Calculated properties

According to HSE, the neutral V_Zn defect (site 3 of 3) in Zn3CdS3Se (Pmm2, No. 25) (32-atom simulation cell) has a calculated widest gap near the Fermi level of 2.311 eV, a calculated gap between filled and empty levels of 0.000 eV, a net spin moment of the cell of 2 μB and a largest spin moment on one atom of 0.251 μB.
At the r²SCAN level, Ru substituting for Ta in MgTa2O6 (P42/mnm) (1 in 8) shows a calculated widest gap near the Fermi level of 1.360 eV and a calculated gap between filled and empty levels of 1.360 eV. Experimentally, MgTa2O6 (P42/mnm) has an optical gap of 4.28 eV (at an unstated temperature, from the absorption edge in transmission, on a single crystal).
At the DD-r2SCANH level, the As_O defect (5-fold site) in palmierite-type V2Ba3O8 (1/16 substitution) (remark: doubtful) shows a calculated widest gap near the Fermi level of 2.340 eV. In the lab, undoped V2Ba3O8 (R-3m) shows an optical gap of 3.57 eV (powder, diffuse reflectance edge).
According to HSE, Zn at the B position (site 1 of 2) in Cd$_{2}$B$_{2}$O$_{5}$ (cadmium pyroborate) (P$\bar{1}$) (1/8 substitution) has a calculated widest gap near the Fermi level of 2.443 eV, a calculated gap between filled and empty levels of 1.230 eV, a net spin moment of the cell of 1 μB and a largest spin moment on one atom of 0.347 μB.